According to revTPSS, In4P2AsSb [#6] has a ΔE_f of -0.1 eV/atom. According to DFT-HSE06, the (10-10) surface of wurtzite CdSe [P63mc] (11.4 Å film) has a calculated band-gap energy of 2.0 eV. Experimentally, bulk CdSe (hexagonal, P63mc) has a band gap of 1.7 eV. According to PET-MAD-S 1.6 (machine-learned potential), the (100) surface of IrPtGeSi [Pmn21] (3.6 Å film) has a surface energy per unit area of 1.2 J m⁻². At the DFT-PBE level, tetragonal AgInSe2 (110) (6.6 Å slab) shows a calculated E_g^dir of 1.320 eV. In experiments on bulk AgInSe2 (I-42d), the band gap is 1.24 eV (single crystal, 80 K, optical absorption edge). At the SevenNet-l3i5+D3(BJ) (machine-learned potential) level, BiSbSeTe2 [#160] shows a ΔE_f of -0.2 eV/atom. According to AM05, a C(N) center in willemite-II Si3N4 (site fraction 1/16) has a total magnetization of the cell of 1 Bohr magnetons and a largest single-site spin moment (m_max) of 0.334 Bohr magnetons. According to PBE+D3, a sheet of Sb2S3 [#166] (2-layer stack) has a calculated band-gap energy of 0.5 eV. As measured, bulk Sb2S3 (stibnite, Pnma) has a band gap of 1.72 eV. At the DFT-PBE level, PtPd5Si3 (010) [#38] (22.4 Å slab) shows a mean nearest-neighbour distance of 2.448 Å, a film thickness measured between the outermost atomic centers of 20.91 Å and a smallest interatomic separation of 2.358 Å. According to PW91, HfVO4 [#119] has a net magnetic moment μ of 0.2 μB per atom. At the DFT-PBEsol level, WGe (001) [#198] (10.0 Å slab) shows an average DOS within approximately ±0.2 eV of the Fermi level of 0.553 states/eV per atom. According to DFT-PBE, CrMoN2 (10-10) [#194] (7.2 Å slab) (remark: doubtful) has a calculated band-gap energy of 0.0 eV. According to PW91, PbHgTe2 [#160] has an electron effective mass m* of 0.28 m_e. According to PET-MAD-S 1.6 (machine-learned potential), PdAu3 [#225] has a cell volume per atom of 17 A^3/atom. According to PBE+D3(BJ), a sheet of TlGaSeTe [#164] (layer count 1) has an average DOS within approximately ±0.2 eV of the Fermi level of 0.102 states/eV per atom. At the DFT-PBE level, Cd2Zn3Se4Te [#44] shows a ΔE_f of -0.6 eV/atom. At the optB86b-vdW level, rutile TiO2 (100) (4.6 Å slab) shows an IP of 8.1 eV. Measurements on TiO2 (P42/mnm) find an ionisation energy of 7.67 eV (single crystal, (110) face, UPS work function plus XPS valence-band edge). According to optB88-vdW, the (001) surface of ScAg2 [I4/mmm] (13.5 Å film) has an average DOS within approximately ±0.2 eV of the Fermi level of 0.787 states/eV per atom. According to DFT-PBEsol, In2Al2As3Sb [#38] has a shear sound speed (polycrystalline) of 2.462 km/s and a Debye temperature (elastic) of 272.6 K. According to DFT-PBE, W3Ge2Si4 (001) [#12] (4.5 Å slab) (remark: doubtful: it includes the strain energy of another functional's geometry) has a surface energy per unit area of 1.9 J m⁻². At the DFT-r2SCAN level, LaCoO3 (11-20) [#167] (10.8 Å slab) shows an electron affinity χ of 4.9 eV. According to PBEsol+D3(BJ), a Sn(Al) center in Ga2AlAsSb2 [#156] (site fraction 1/4) (remark: doubtful: it includes the strain energy of another functional's geometry) has a substitutional energy of 0.8 eV. According to DFT-PBE, Ag2Na2OTe (100) [#35] (16.3 Å slab) has an electron affinity χ of 2.6 eV. According to DFT-PBE, a Ba(Sr) center in Sr2LaFeO6 [#148] (site fraction 1/6) has a total magnetization of the cell of 9.002 Bohr magnetons and a largest single-site spin moment (m_max) of 2.436 Bohr magnetons. According to DFT-PBE, a sheet of HfZrN2Cl2 [#160] (layer count 1) (remark: doubtful: it includes the strain energy of another functional's geometry) has a ΔE_f of -2.0 eV/atom. At the HSE06@PBE level, MgCdS2 (11-20) [#166] (3.8 Å slab) shows a calculated E_g^dir of 2.494 eV. According to rev-vdW-DF2, a sheet of Ni2P2S3Te3 [#8] (2-layer stack) has a mean nearest-neighbour distance of 2.244 Å, a vertical distance between the top and bottom atoms of 9.609 Å and an average interlayer distance d of 6.358 Å. At the DFT-PBEsol level, AuZnGa (10-10) [#189] (12.5 Å slab) shows an average DOS within approximately ±0.2 eV of the Fermi level of 0.366 states/eV per atom. According to PET-MAD-S 1.6 (machine-learned potential), TaNbW2S8 [Cmm2] has a cell volume per atom of 19 A^3/atom. According to r2SCAN+D3(BJ), Sc2S2Se (100) [#119] (3.8 Å slab) (remark: doubtful: it includes the strain energy of another functional's geometry) has a surface energy per unit area of 0.7 J m⁻². At the DFT-PBEsol level, AgTlTe (010) [#62] (9.9 Å slab) shows an electron affinity χ of 3.6 eV. At the DFT-r2SCAN level, L10 NiFe (110) (7.0 Å slab) (remark: doubtful: it includes the strain energy of another functional's geometry) shows a surface energy per unit area of 2.6 J m⁻². At the DFT-PBEsol level, the (11-20) surface of SnSiGe2 [P3m1] (8.2 Å film, hydrogen-capped) shows a centre-to-centre vertical distance between the film's highest and lowest atoms other than hydrogen of 6.298 Å and a smallest separation between two non-hydrogen atoms of 2.400 Å.